B2BaO6Si in No. 14 | DFT-r2SCAN | D_calc: 4.11 g/cm^3 | formation energy ΔEcp relative to the most competing phases: 18 meV per atom | cohesive energy per atom: 6.57 eV/atom
ErLi3Nd2S4Se2 in No. 164, start: r²SCAN | G0W0 from r2SCAN (remark: 4f levels left out) | minimum over k of Ec(k) − Ev(k) in r2SCAN-based G0W0: 3.87 eV | direct QP gap minus fundamental QP gap (G_0W_0 from r2SCAN): 0.83 eV
CuLuS2 in No. 14 | DFT-r2SCAN | D_calc: 7.06 g/cm^3 | formation energy ΔEcp relative to the most competing phases: 44 meV per atom | cohesive energy per atom: 5.05 eV/atom
Fe4O8PbSb in No. 1 | DFT-r2SCAN | calculated direct gap Eg^dir: 0.40 eV
LiFe(PO4)(OH) in P-1 | r2SCAN+U | largest atomic magnetic moment: 4.08 μ_B | volume magnetization μ0M: 0.00 T | energy of the lowest non-ferromagnetic order relative to the ferromagnetic state: -52 meV per magnetic atom
Ca2Cl4FeSe in No. 2 | r2SCAN+U+rVV10 | cell volume per atom: 27 Å³ per atom
Cl4I2Sr3 in No. 166 | r2SCAN+rVV10 | cell volume per atom: 34 Å³ per atom
CuLi3O4 in No. 63 | DFT-PBE | cell volume per atom: 9 Å³ per atom
Ba2F6Ni in No. 164 | DFT-PBE | calculated direct gap Eg^dir: 1.95 eV
manganese orthosilicate in No. 121 | DFT-r2SCAN | cell volume per atom: 13 Å³ per atom [lab value: Mn2SiO4 (Pnma): volume = 11.61 Å³/atom (diffraction)]
AsMn2NaTe in No. 109 | r2SCAN+rVV10 | cell volume per atom: 24 Å³ per atom
SrMn2As2 in P-3m1 | r2SCAN+rVV10 | largest atomic magnetic moment: 4.05 μ_B | volume magnetization μ0M: 0.00 T | energy of the lowest non-ferromagnetic order relative to the ferromagnetic state: -317 meV per magnetic atom [lab value: ordered moment = 3.6 μB (trigonal CaAl2Si2-type, for Mn, neutron diffraction)]
IrZr3 in No. 223 | DFT-PBE | cell volume per atom: 20 Å³ per atom [lab value: IrZr3 (I-42m): volume = 20.59 Å³/atom (diffraction)]
AsOsP3Si2 in No. 36 | DFT-r2SCAN | cell volume per atom: 17 Å³ per atom
BrHS in No. 4 | r2SCAN+D4 | E_form: -0.1 eV/atom
HfO2 in Pmn21 | DFT-HSE06 | calculated direct gap Eg^dir: 5.82 eV | D_calc: 10.46 g/cm^3 | formation energy ΔEcp relative to the most competing phases: 45 meV per atom [lab value: HfO2 (monoclinic, P21/c): smallest direct gap = 5.61 eV (powder, 300 K, diffuse reflectance); HfO2 (phase not stated): density = 10.2 g/cm³]
osmium diantimonide in No. 58 | DFT-PBE | E_form: 0.0 eV/atom [lab value: formation enthalpy = -22.2 kJ/mol (powder, high-temperature direct synthesis calorimetry)]
AcAs2Mn in No. 129 | DFT-r2SCAN | D_calc: 7.51 g/cm^3 | formation energy ΔEcp relative to the most competing phases: 128 meV per atom | cohesive energy per atom: 4.11 eV/atom | total DOS at the Fermi energy: 0.80 per eV per atom
Ce2AlB9 in Cmmm | DFT-r2SCAN (remark: the magnetic order is undecided) | largest atomic magnetic moment: 1.01 μ_B | volume magnetization μ0M: 0.09 T | magnitude of the spin polarisation of the Fermi-level density of states: 27 %
Os2P3Pa3Rh in No. 156 | DFT-r2SCAN | formation energy ΔEcp relative to the most competing phases: 7 meV per atom
lead bismuth oxybromide in No. 123, gap: HSE06, wavelength: 589, thickness: 500 | r2SCAN+rVV10 with independent particles and HSE06's gap, where absorption reaches 1 per μm (remark: by direct transitions alone, 1.88 eV above the indirect gap) | E(α = 1 μm⁻¹): 3.28 eV
BF7OS in No. 160 | r2SCAN+D4 | net magnetic moment μ: 0.0 μB per atom
F6MnPb2 in No. 64 | r2SCAN+U | D_calc: 7.58 g/cm^3 | formation energy ΔEcp relative to the most competing phases: 18 meV per atom [lab value: F6MnPb2 (tetragonal, P42/nbc): density = 7.19 g/cm³ (powder, X-ray density)]
CClN2Sc in No. 51 | DFT-r2SCAN | E_form: -1.2 eV/atom